r²SCAN predicts that rhombohedral ZnTa$_2$C (R$\bar{3}$m, #166) has a basal-plane resistivity scaling figure of merit (ρ$_{0λ}$) of 32.43 10⁻¹⁶ Ω m² and a ρλ product along [001] of 27.36 10⁻¹⁶ Ω m².
GGA-PBEsol gives monoclinic ScK$_2$SbTe$_3$S (Pm, #6) a lowest optical phonon frequency at Γ (imaginary shown as negative) of 45.56 1/cm, an average ε$_∞$ of 9.701 and a zero-frequency electronic refractive index (directional average) of 3.115.
DFT-LDA predicts that 1T-NbTe2 (P-3m1) has an average DOS within approximately ±0.2 eV of the Fermi level of 0.686 states/eV per atom and an average electron speed at the Fermi level of 4.262 10⁵ m/s.
r²SCAN gives tetragonal Al$_2$GaN$_3$ (I4/mmm, #139) a length of lattice vector a of 2.900 angstrom, a unit cell dimension c of 12.32 angstrom, a density ρ of 5.309 g/cc, a mean nearest-neighbour (NN) spacing of 2.021 angstrom, a d$_{min}$(Ga–first shell) of 2.051 angstrom and a largest Ga–ligand distance in the first coordination shell of 2.088 angstrom.
GGA-PBEsol predicts that orthorhombic W$_3$NbTa$_2$ (Cmmm, #65) has a lowest optical phonon frequency at Γ (imaginary shown as negative) of 55.91 1/cm, an electron-phonon coupling parameter of 0.397 and an electronic mean free path ℓ at 300 K of 11.90 nm.
DFT-LDA predicts that tetragonal Pb$_2$CGe (P$\bar{4}$m2, #115) has a volume of 22.7 Å³ per atom.
r²SCAN predicts that MgMoN2 (P63/mmc) (+4.5% shear strain between [0001] and [11-20]) has a calculated direct gap E$_g$,dir of 1.752 eV.
SevenNet-l3i5 (machine-learned potential) predicts that Ge2STe (Cm) (+1.5% biaxial strain in the (100) plane, other dimensions held) (remark: doubtful: it relaxed to a cell whose proportions differ from the given one's by over 8%; without LO-TO splitting) has an ω$_{max}$(Γ) of 210 1/cm.
rVV10 gives Sn2GeSSe5 (P3m1) (remark: without LO-TO splitting) an ω$_{max}$(Γ) of 279 1/cm.
GGA-PBEsol gives orthorhombic CuIrZr (Cmcm, #63) (under an applied pressure of 20 GPa) an average DOS within approximately ±0.2 eV of the Fermi level of 0.552 states/eV per atom.
B3PW91 gives tetragonal Ge$_5$Si (I$\bar{4}$m2, #119) (under biaxial strain of -0.8% in the (001) plane) (remark: doubtful: the k-mesh, or the interpolation on it, may be too coarse) a calculated direct gap E$_g$,dir of 1.595 eV.
SevenNet-0 (machine-learned potential) gives La4P3Se (I4/mmm) a lowest optical phonon frequency at Γ (imaginary shown as negative) of 66.94 1/cm.
MS-B86bl gives tetragonal Pd$_2$TiSb (P4/mmm, #123) a volume of 16.5 Å³ per atom.
r²SCAN predicts that ZrTaFe2 (P4/mmm) has an average DOS within approximately ±0.2 eV of the Fermi level of 0.693 states/eV per atom, an average electron speed at the Fermi level of 3.924 10⁵ m/s, a spin polarization around the Fermi energy of 20.36 % and a maximum local spin moment of 1.439 μB.
DFT-LDA predicts that Zn3WN4 (I-42m) has a calculated direct gap E$_g$,dir of 2.299 eV.
EAM (force field) gives tetragonal AuTa (P4/mmm, #123) (m/n superlattice, m = 3, n = 3) (remark: doubtful: it relaxed to a cell whose proportions differ from the given one's by over 8%) a volume of 18.1 Å³ per atom.
rVV10 gives HfWSe2Te2 (P-6m2) (on the lattice of VWSe2Te2) an average DOS within approximately ±0.2 eV of the Fermi level of 0.692 states/eV per atom.
WC gives BaLiCuSi (R3m) (remark: doubtful: it includes the strain energy of another functional's geometry) a heat of formation of -0.30 eV/atom.
GGA-PBEsol predicts that cubic GaCuPtMg (F$\bar{4}$3m, #216) has an average DOS within approximately ±0.2 eV of the Fermi level of 0.299 states/eV per atom and an average electron speed at the Fermi level of 10.65 10⁵ m/s.
SOGGA predicts that cubic BiNa$_2$Cs (Fm$\bar{3}$m, #225) has a longitudinal wave speed c$_L$ in a polycrystal of 2.469 km s⁻¹, a S-wave velocity of the polycrystalline material of 1.399 km s⁻¹ and a Debye characteristic temperature from elastic data of 144.2 K.
GGA-PBEsol predicts that tetragonal Al$_4$Ti$_2$Zr (I4/mmm, #139) (remark: without LO-TO splitting) has an ω$_{max}$(Γ) of 405 1/cm.
r²SCAN predicts that tetragonal AlGaN$_2$ (P4/mmm, #123) (under uniaxial strain of +1.5% in the [100] direction) has a ΔE vs. the undeformed cell of 2.940 meV atom⁻¹ and a longitudinal stress in uniaxial tension (+) or compression (−) of 6.981 GPa.
HISS gives GdVO4 (P4/nbm) (-3% uniaxial strain along [110]) (remark: without LO-TO splitting) an ω$_{max}$(Γ) of 886 1/cm. Measurements on unstrained GdVO4 (I41/a) find a highest zone-centre phonon of 830 cm⁻¹ (Raman).
PBEsol+SOC predicts that Pb2FeO2F2 (I4/mmm) has an average DOS within approximately ±0.2 eV of the Fermi level of 0.300 states/eV per atom, a maximum local spin moment of 3.134 μB and a magnitude of the largest atomic orbital magnetic moment of 0.069 μB.